formula, space group, system, theory, remark, largest atomic spin magnetic moment [μ_B], measured
Mg2NiO3, P-3m1, "(11-20) surface, 6.0 Å film", r2SCAN, -, 1.636, -
H2MnOCl2, Pnma, "P substituting for O, 12.5% P", HSE06, doubtful: the result may have an error that comes from the set-up or the analysis, 4.415, -
NbVS4, "C2/m, #12", -, HSE06+D3(BJ), -, 1.420, -
NpIn3, "Pm-3m, #221", -, SOGGA11, -, 3.954, "ordered moment = 1.5 μB (for Np, 4 K, Mössbauer spectroscopy)"
Na2MoCl5F, "Cm, #8", -, r2SCAN, -, 1.697, -
Ba2MnWO6, I4/mmm, -, r2SCAN, not the ground state, 4.362, "Ba2MnWO6 (cubic double perovskite, Fm-3m): ordered moment = 4.5 μB (for Mn, 2 K, neutron powder diffraction)"
In3GaAl2As6, "Cm, #8", "neutral aluminum-site vacancy (site 1 of 2), supercell size: 36 atoms", LDA, -, 0.340, -
FePd2Cu, "P4/mmm, #123", "(110) slab, 5.8 Å thick", HSE06, -, 3.555, -
K3Ta2FeO9, P-3m1, -, GAM, -, 2.501, -
GeS2, P42/nmc, "In substituting for Ge, 1 in 18", r2SCAN+D3(BJ), -, 0.060, -
ErAu2In, "Fm-3m, #225", -, PBEsol, -, 2.548, -
SnTeS4, -, "substitutional bismuth on the tin site in a sheet, 1 of 12 replaced", r2SCAN+rVV10, -, 0.053, -
PbCo2F6, "P-31m, #162", -, N12, -, 2.639, -
K2PbO2, "P-1, #2", "substitutional fluorine on the oxygen site (site 1 of 4), 1 of 16 replaced", PBEsol, doubtful: the result may have an error that comes from the set-up or the analysis, 0.071, -
LaNiO6I, "P312, #149", "(11-20) slab, 10.4 Å thick", HSE06, -, 0.956, -
PrBi2O4I, "P4/mmm, #123", -, HSE12, "doubtful: the run may have ended in a false, metastable or unconverged electronic or spin state", 1.858, -
orthorhombic CuGeO3, "Pmma, #51", "nanosheet, number of layers: 1", rVV10, not the ground state; doubtful, 0.624, -
Mg4Ag8Ga4OF27, Pm, -, SCAN+rVV10, -, 0.335, -
Ca3InN3, Cmcm, "neutral N interstitial, 28-atom cell", AM05, doubtful: the result may have an error that comes from the set-up or the analysis, 0.169, -
LiFeAl2O6, "C2/m, #12", "(010) slab, 12.6 Å thick", HISS, not the ground state, 2.965, -
wurtzite GaP, P63mc, "Ca substituting for Ga, 1 in 18", HSE06, -, 0.058, -
Cs2LiFeCl6, -, "slab model of the (110) surface, about 14 Å thick, with bromine in place of the outermost chlorine", LDA, -, 3.809, -
Rb4IrO4, "C2/m, #12", "(010) slab, 9.7 Å thick", HSE06, doubtful: two programs disagree under PBEsol, 1.431, -
MoZnInF6, "P312, #149", "(11-20) slab, 11.0 Å thick", PBEsol, -, 1.884, -